compound; symmetry; case; theory; remark; result; measured
CsNa2P; Pmmn; -; TASK; -; "calculated largest eigenvalue gap in the neighborhood of the Fermi level 2.224 eV; calculated energy of the lowest unoccupied state relative to the highest occupied state 2.224 eV"; -
Pd7InGe2; Fmmm; arsenic-on-germanium substitution (AsGe), 1 of 6 replaced; r²SCAN; -; "lattice constant a 5.707 Å; lattice parameter b 5.710 Å; lattice constant c 19.90 Å; average distance from the dopant site to its 8 nearest neighbors 2.507 Å; volume change per atom 0.187 %"; -
ZrIrCu; Cmcm; -; r²SCAN; -; mean atomic volume 16.4 A^3/atom; -
In4GaAl2As7; R3m; neutral indium vacancy (VIn) (site 3 of 4), 42-atom supercell, referenced to the pure elements; HSE; doubtful: it includes the strain energy of another functional's geometry; E_form 3.90 eV; -
CaWO4; I41/a; hafnium-on-calcium substitution (HfCa), 10% Hf substitution; r²SCAN; doubtful: differences from other cells or methods may come from unequal k-meshes, smearings or other settings; largest local spin magnetic moment μ_spin 0.183 μB; -
In2AlBSb4; Amm2; -; r2SCAN+rVV10; -; density of states N(E) averaged over approximately EF ± 0.4 eV 0.077 states/eV per atom; -
Ti4Fe2As3; Amm2; -; GGA-PBEsol; -; calculated energy gap 0.00 eV; -
Al6BAs7; R3m; gallium-on-boron substitution (GaB), 1 of 4 replaced; r²SCAN; -; "lattice constant a 3.957 Å; lattice constant c 67.92 Å; mean shortest interatomic distance from the doping site 2.409 Å; volume change per atom 1.261 %"; -
Sc2AsO; R-3m; -; HSE; -; density of states N(E) averaged over approximately EF ± 0.4 eV 0.315 states/eV per atom; -
Zr2V3Ru; P63/mmc; (10-10)-oriented surface, 13.6 Å slab; r²SCAN; -; "nearest-neighbor distance averaged over all atoms 2.652 Å; vertical distance between the film's topmost and bottommost nuclei 12.03 Å; shortest nearest-neighbor distance 2.446 Å"; -
FeZrBr6; C2/m; -; PBEsol+DMFT; -; "largest screened d-shell local moment in the paramagnetic phase 3.910 μB; instantaneous d-shell moment (maximum over sites) 3.946 μB"; -
Mn3N2; -; (101) surface slab, thickness of about 11 Å, with substitution of the outermost Mn by Co; HSE03; -; largest local spin magnetic moment μ_spin 3.390 μB; -
ScSbS3; P21/m; -; r2SCAN+rVV10; -; calculated Eg (direct) 1.175 eV; -
Hf4TiN5; I4/m; (100) surface, 3.5 Å film; r²SCAN; -; surface formation energy 2.04 J/m2; -
alpha-PbO; -; -; rVV10; -; "calculated largest eigenvalue gap in the neighborhood of the Fermi level 1.196 eV; calculated energy of the lowest unoccupied state relative to the highest occupied state 1.196 eV"; band gap = 1.8 eV (tetragonal alpha-PbO (litharge), single crystal, reflectivity)
La5PdCu2; Fmmm; Zn substituting for Pd, 1 in 4; GGA-PBEsol; -; ΔE_sub 1.03 eV; -